First-principles data

β-UO3 [P21] by r2SCAN+D4 => calculated smallest direct band-gap energy E_g,dir 1.72 eV; vs experiment: band gap 2.17 eV (experimental value quoted from Idriss)